compound; space group; system; theory; remark; result; lab value
GaAlSb2; Cm; +2.4% biaxial strain in the (001) plane, other dimensions held; DFT-LDA; doubtful: the gap is so narrow that the bands may be crossed or inverted; calculated smallest direct gap 0.128 eV; -
Ga1 O3 Sc1; R-3; -; DFT (PBEsol); -; calculated smallest direct gap 4.280 eV; -
Mg2PBr; R3m; on the lattice of Mg2PI; GW (G0W0 from PBE); -; calculated smallest direct gap 1.400 eV; -
SnHgSeTe; -; sheet, +0.75% biaxial strain in its plane; DFT (PBEsol); -; calculated smallest direct gap 0.405 eV; -
Mg2 O3 Zn1; Pmmm; at 1.5 gigapascals; vdW-DF-C09; -; calculated smallest direct gap 2.676 eV; -
Al1 N2 Y1; P3m1; -0.8% equibiaxial strain in (0001); DFT (r2SCAN); -; calculated smallest direct gap 3.038 eV; -
Mg3Hf2O7; Cmc21; +1.5% biaxial strain in the (001) plane; DFT (PBEsol); -; calculated smallest direct gap 4.206 eV; -
wurtzite SiGe; P63mc; -; GFN1-xTB (tight binding); -; calculated smallest direct gap 1.050 eV; -
Hg1 Te6 Zn5; Cm; -; HSE06@PBE; -; calculated smallest direct gap 1.644 eV; -
h-boron nitride; -; under uniaxial strain of -2% in the [11-20] direction; rev-vdW-DF2; -; calculated smallest direct gap 3.615 eV; BN (hexagonal (h-BN), P63/mmc): smallest direct gap 6.45 eV (film, doped, 300 K, photocurrent excitation spectroscopy)
cubic caesium tin bromide; Pm-3m; +1.6% equibiaxial strain in (001); hybrid DFT (HSE06); -; calculated smallest direct gap 1.179 eV; -
gallium mononitride (GaN); P63/mmc; -; GW (G0W0 from PBEsol); -; calculated smallest direct gap 2.051 eV; GaN (P63mc): band gap 3.4 eV (bulk)
As1 I1 Zn2; R3m; +1% equibiaxial strain in (0001); r2SCAN+D3(BJ); -; calculated smallest direct gap 0.781 eV; -
perovskite potassium trifluoromagnesate; Pm-3m; +2% equibiaxial strain in (001); DFT (PBEsol); -; calculated smallest direct gap 7.278 eV; -
ordered Ba0.5Sr0.5TiO3; Pm; at 6 gigapascals; r2SCANh; doubtful: the cell may not be fully relaxed; calculated smallest direct gap 3.348 eV; Ba0.5Sr0.5TiO3 (alloy, Pm-3m): smallest direct gap 3.96 eV (film, optical transmittance)
tetragonal perovskite lead(II) titanate; -; -; SCAN; doubtful: it relaxed to a cell whose proportions differ from the given one's by over 8%; calculated smallest direct gap 3.089 eV; -
ordered Ge0.75Si0.25; P63mc; -; DFT (PBEsol); -; calculated smallest direct gap 0.299 eV; -
CoF2; P42/mnm; on the lattice of MnF2; hybrid DFT (HSE06); -; "calculated smallest direct gap 5.158 eV; largest spin moment on one atom 2.693 μB"; unstrained CoF2 (rutile, P42/mnm): ordered moment 2.57 μB (powder, for Co, neutron diffraction)
AuCl; P42/ncm; -; hybrid DFT (HSE06); -; calculated smallest direct gap 2.720 eV; -
Al2 In1 N8 Sc4 Y1; Cm; -; DFT (PBE); -; calculated smallest direct gap 2.361 eV; -
cubic trilithium antimonide; -; -; GW (G0W0 from PBEsol); -; calculated smallest direct gap 3.044 eV; Li3Sb (Fm-3m): smallest direct gap 3.1 eV (film, optical)
beta-gallium monosulfide; P63/mmc; +1.5% equibiaxial strain in (0001); PBE+D3(BJ); -; calculated smallest direct gap 1.297 eV; unstrained GaS (hexagonal, P63/mmc): smallest direct gap 3.05 eV
Zn2GeSiN4; P21; -1% uniaxial strain along [100]; HSE06@PBE; -; calculated smallest direct gap 3.946 eV; -
vacancy-ordered double perovskite cesium hexachlorotellurate(IV); -; -; PBEsol+SOC; -; calculated smallest direct gap 2.667 eV; -